| compound | space group | system | functional | remark | result | experiment |
|---|---|---|---|---|---|---|
| H3OBr | R3m | - | DD-RSH-CAM | - | theoretical energy band gap 7.81 eV | - |
| Ba$_{2}$Cu$_{2}$Cd$_{2}$S$_{5}$ | C2/m, #12 | +2% uniaxial strain along [001] | DFT-PBEsol | - | E(ε) − E(0) 1.481 meV atom⁻¹; uniaxial stress (tension positive) 0.998 GPa | - |
| SiO$_{2}$ | C222$_{1}$, #20 | at 4 GPa | DFT-PBEsol | without LO-TO splitting | ω$_{max}$(Γ) 1255 1/cm | SiO2 (rutile (stishovite), P42/mnm) at ambient pressure: highest zone-centre phonon 967 cm⁻¹ (Raman scattering) |
| BiTeF | P6$_{3}$mc, #186 | +1% biaxial strain in the (0001) plane | AM05 | - | cell volume per atom 27.9 Å^3/atom | - |
| GaAl$_{2}$As$_{2}$Sb | Cm, #8 | - | mTASK | - | theoretical energy band gap 1.74 eV | - |
| CdZn$_{3}$S$_{2}$Te$_{2}$ | Pm, #6 | - | DFT-PBEsol | - | ΔE$_{f}$ -0.53 eV atom⁻¹ | - |
| ZnCd4Se5 | R3m | - | DFT-r2SCAN | - | theoretical lowest direct bandgap 1.072 eV | - |
| SrPbHf$_{2}$O$_{6}$ | Imm2, #44 | -1% uniaxial strain along [001] | DFT-PBEsol | without LO-TO splitting | ω$_{max}$(Γ) 802 1/cm | - |
| YCo2P2 | Fmmm | - | DFT-r2SCAN | - | near-Fermi-level density of states (DOS, window half-width ≈ 0.4 eV) 0.339 states/eV per atom; near-E$_{F}$ spin polarization 3.46 %; maximum spin magnetic moment on a single atom 0.850 μB | - |
| SrPt$_{4}$Ag | F-43m, #216 | - | DFT-PBEsol | - | lowest ω$_{opt}$(Γ) (< 0 if imaginary) 61.62 1/cm; e-ph coupling constant 0.378; average distance an electron travels between collisions at room temperature 6.175 nm | - |
| Y$_{2}$C$_{3}$N$_{6}$ | C2/m, #12 | - | evGW0@r2SCAN | - | theoretical lowest direct bandgap 4.539 eV | - |
| alpha-BeO | - | -1% uniaxial strain along [1-100] | DFT-r2SCAN | - | lattice parameter a 2.672 Å; unit-cell parameter c 4.375 Å; calculated density 3.051 g/cm3; mean distance to the closest neighbouring atom 1.634 Å; shortest Be–neighbor distance in the first coordination shell 1.634 Å; first-shell Be bond distance (max.) 1.650 Å | unstrained BeO (P63mc): density 3000 kg/m³ (300 K); unstrained BeO (hexagonal, P63mc): a = 2.69, c = 4.37 Å |
| K$_{2}$Ca$_{2}$I$_{5}$Br | P1, #1 | - | DFT-PBEsol | - | ΔE$_{f}$ -1.79 eV atom⁻¹ | - |
| YInCO | R-3m, #166 | - | DFT (LDA) | - | electron effective mass m* 0.27 mₑ | - |
| TiCu$_{2}$Ga | Fm-3m, #225 | - | DFT-r2SCAN | - | ΔE$_{f}$ -0.27 eV atom⁻¹ | - |
| cubic Nb₆AlBi | Pm-3, no. 200 | on the lattice of Nb6InBi | MACE-MPA-0 (machine-learned potential) | without LO-TO splitting | ω$_{max}$(Γ) 183 1/cm | - |
| TaPt$_{2}$ | Cmcm, #63 | +3% shear strain between [001] and [100] | r2SCAN+rVV10 | - | near-Fermi-level density of states (DOS, window half-width ≈ 0.2 eV) 0.355 states/eV per atom | - |
| Li$_{2}$HgSnSeTe$_{3}$ | Cm, #8 | - | DFT-PBEsol | - | S-wave velocity of the polycrystalline material 1.370 km/s; θ$_{D}$^el 147.1 K | - |
| BaMnSn | P4/nmm | - | DFT (LDA) | doubtful: it includes the strain energy of another functional's geometry | ΔE$_{f}$ -0.09 eV atom⁻¹ | - |
| W$_{2}$B | I4/mcm, #140 | +4.5% uniaxial strain along [100] | DFT-HSE06 | - | cell volume per atom 12.4 Å^3/atom | unstrained W2B (I4/mcm): volume 12.26 Å³/atom (diffraction) |
| cubic BaSi$_{2}$ | - | -1% biaxial strain in the (111) plane | DFT (LDA) | - | cell volume per atom 23.7 Å^3/atom | unstrained BaSi2 (P-3m1): volume 25.20 Å³/atom (diffraction) |
| Hf2ZrTiN2 | Amm2 | - | DFT-PBEsol | - | lowest ω$_{opt}$(Γ) (< 0 if imaginary) 43.32 1/cm; e-ph coupling constant 0.368; average distance an electron travels between collisions at room temperature 5.761 nm | - |
| CdZnSn$_{2}$Bi$_{4}$ | I-4, #82 | at 4.5 GPa | PET-OMat-S (machine-learned potential) | - | cell volume per atom 34.2 Å^3/atom | - |
| Al$_{4}$Sn$_{2}$TeS | I-4, #82 | - | DFT-r2SCAN | - | calculated density 3.817 g/cm3; mean distance to the closest neighbouring atom 2.541 Å; lattice parameter a 6.017 Å; unit-cell parameter c 12.14 Å; ⟨d$_{NN}$⟩ (Al site, 4-fold coordination) 2.616 Å | - |
| Tl3VO4 | Imm2 | +0.75% uniaxial strain along [100] | DFT-r2SCAN | - | lowest ω$_{opt}$(Γ) (< 0 if imaginary) 23.06 1/cm; relative permittivity ε$_{r}$ (electronic contribution, averaged over directions) 5.195; long-wavelength refractive index n$_{∞}$ averaged over polarisation directions 2.279 | - |
| LaRh$_{2}$Si$_{2}$N | I4/mmm, #139 | - | HISS | - | cell volume per atom 15.5 Å^3/atom | - |
| NiAl$_{2}$ | P-3m1, #164 | - | r2SCAN+rVV10 | - | theoretical energy band gap 0.00 eV | - |
| Sn2Pt2S6TeSe | Cm | - | r2SCAN+D3(BJ) | - | lowest ω$_{opt}$(Γ) (< 0 if imaginary) 73.79 1/cm | - |
| LuTiSbO$_{6}$ | P312, #149 | - | DFT-PBEsol | - | electron effective mass m* 0.78 mₑ | - |
| Mg$_{2}$Si$_{2}$PSbAs$_{2}$ | C2, #5 | - | DFT-r2SCAN | without LO-TO splitting | ω$_{max}$(Γ) 450 1/cm | - |
| BaCaS$_{2}$O$_{8}$ | R-3, #148 | - | r2SCAN+D4 | without LO-TO splitting | ω$_{max}$(Γ) 1171 1/cm | - |
| As$_{2}$SSe$_{2}$ | R-3m, #166 | +3% biaxial strain in the (0001) plane, other dimensions held | rVV10 | - | lowest ω$_{opt}$(Γ) (< 0 if imaginary) -68.86 1/cm | - |